Q: What does DFT-PBEsol give for Al3 Ga1 N4 (Pm)?
A: The electron effective mass is 0.27 electron masses.

Q: What does vdW-DF-cx give for Li2 O6 W1 Zr1 (R3) (biaxial ε∥ = -1.5%, (0001) plane) (remark: doubtful: the result may have an error that comes from the set-up or the analysis)?
A: The electron effective mass is 1.15 electron masses.

Q: What does DFT-PBEsol give for cubic strontium titanium oxide (biaxial ε∥ = -0.75%, (001) plane)?
A: The electron effective mass is 0.53 electron masses.
Measurements on SrTiO3 (Pm-3m) find an electron mass of 1.5 mₑ (a cyclotron mass, at a low temperature, by quantum oscillations, on electron-doped single crystals).

Task: estimate the DFT-PBE result for Al2 N6 Sc3 Y1 (Cm) (ε_[001] = -1%, uniaxial).
Answer: electron effective mass 0.30 electron masses

Task: estimate the DFT-PBE result for Nb1 O8 Sc2 Ta1 (P2) ([010], [100] shear strain component = +4.5%).
Answer: electron effective mass 2.19 electron masses

Task: estimate the GLLB-SC result for Ca3 In2 N4 (C2/c).
Answer: electron effective mass 0.23 electron masses

Task: estimate the r2SCAN+D3(BJ) result for As5 Ga6 P1 (Cm) (-2.25% biaxial strain in (001), no Poisson relaxation).
Answer: electron effective mass 0.07 electron masses

Task: estimate the DFT (LDA) result for S1 Te3 Zn4 (Cm).
Answer: electron effective mass 0.12 electron masses

Q: What does DFT (LDA) give for Cd2SnO4 (Imma) (on the lattice of Zn2SnO4)?
A: The electron effective mass is 0.23 electron masses.
Experimentally, Cd2SnO4 (phase not stated) has an electron mass of 0.11 m_e (film, 4.7e+19 carriers per cm³, degenerate n-type, varies with carrier density).

Task: estimate the revTPSS result for In2O3 (Pbcn) (+6.75% shear strain between [010] and [100]).
Answer: electron effective mass 0.12 electron masses
In the lab, unstrained In2O3 (Ia-3) shows an electron mass of 0.3 m_e (crystalline).

Q: What does PBE+D3(BJ) give for B1 Be2 F2 Li1 O3 (R32)?
A: The electron effective mass is 0.64 electron masses.

Task: estimate the DFT-PBE result for O6 Sr2 Ti1 Zr1 (Fm-3m).
Answer: electron effective mass 0.62 electron masses

Task: estimate the DFT-PBEsol result for Ge2 Hf1 O8 Si1 (C2/m).
Answer: electron effective mass 0.35 electron masses

Q: What does DFT-PBE give for LiAgH2O2 (Pma2)?
A: The electron effective mass is 1.49 electron masses.

Q: What does revPBE give for In1 N5 Sc2 Y2 (Cm) (remark: doubtful)?
A: The electron effective mass is 0.49 electron masses.

Q: What does DFT-PBE give for In2PO5 (P-1) (-1.5% biaxial strain in the (001) plane)?
A: The electron effective mass is 0.61 electron masses.